DFT results

Hf4SnS4Se6 [P3m1] by rev-vdW-DF2 → volume 24.0 Å³ per atom
Zr₃HfSTe₇ [P3m1], at 1.5 GPa by r2SCAN+D3(BJ) → volume 28.3 Å³ per atom
Ga₅InTe₃Se₃ [Cm], +1% biaxial strain in the (001) plane by PET-OMat-S+D3(BJ) (machine-learned potential) → volume 28.4 Å³ per atom
C₄H₁₀N₂O₄ [Pccn], -1% biaxial strain in the (010) plane by r2SCAN+D3(BJ)-ATM → volume 8.3 Å³ per atom; vs experiment: unstrained C4H10N2O4 (Pccn): volume = 8.60 Å³/atom (293 K, diffraction)
InRuHfSc [P4mm] by GGA-PBEsol → volume 18.8 Å³ per atom
In₂Zn₂Au₂Sc₃ [Cm] by HSE06 hybrid DFT → volume 19.6 Å³ per atom
zirconium monosilicide (ZrSi) [Cmmm] by LAK → volume 18.7 Å³ per atom; vs experiment: ZrSi (Cmcm): volume = 17.49 Å³/atom (diffraction)
Mo₂Cr₄Ti [R3̄m] by MACE-MPA-0 (machine-learned potential) → volume 13.6 Å³ per atom
zinc hexafluorotitanate (ZnTiF₆) [Fm3̄m], at 16 GPa by vdW-DF2 → volume 13.6 Å³ per atom
MoCo2Pt [I4/mmm], at 5 GPa by GGA-PBEsol → volume 12.4 Å³ per atom
kesterite copper zinc germanium sulfide by r2SCAN meta-GGA → volume 18.5 Å³ per atom
CdNaI₃ [R3̄] by HSE06 hybrid DFT → volume 37.2 Å³ per atom
L21 GaFe₂Ti, +0.75% biaxial strain in the (001) plane by GGA-PBEsol → volume 12.0 Å³ per atom; vs experiment: unstrained GaFe2Ti (Fm-3m): volume = 12.54 Å³/atom (diffraction)
WTa₃O₈ [I4/mmm] by GGA-PBEsol → volume 10.0 Å³ per atom
B₂Al₃P₅ [R3m] by GGA-PBEsol → volume 16.8 Å³ per atom
TaAu5 [P4/mmm] by SevenNet-l3i5 (machine-learned potential) → volume 17.9 Å³ per atom
CuSrH₄ [I4/mcm] by GGA-PBEsol → volume 11.7 Å³ per atom
hcp Mn [P63/mmc], at 10 GPa, started as hcp by MS1 → volume 9.9 Å³ per atom; vs experiment: Mn (I-43m) at ambient pressure: volume = 12.20 Å³/atom (diffraction)
Cd₂Rh₃Ba [P6/mmm] by AM05 → volume 20.0 Å³ per atom
InCs₂Sb [P2₁/m] by HSE06 hybrid DFT → volume 50.0 Å³ per atom
Co₁₆NiFe [C2/m] by GGA-PBEsol → volume 10.5 Å³ per atom
Be₃CdSe₂Te₂ [R3m] by HSE06 hybrid DFT → volume 22.5 Å³ per atom
SnGe₁₂C₃ [Pm] by GGA-PBEsol → volume 19.0 Å³ per atom
bismuth sulfide (Bi₂S₃) [P31c], +0.8% biaxial strain in the (0001) plane by GGA-PBEsol → volume 25.1 Å³ per atom; vs experiment: unstrained Bi2S3 (Pnma): volume = 24.91 Å³/atom (diffraction)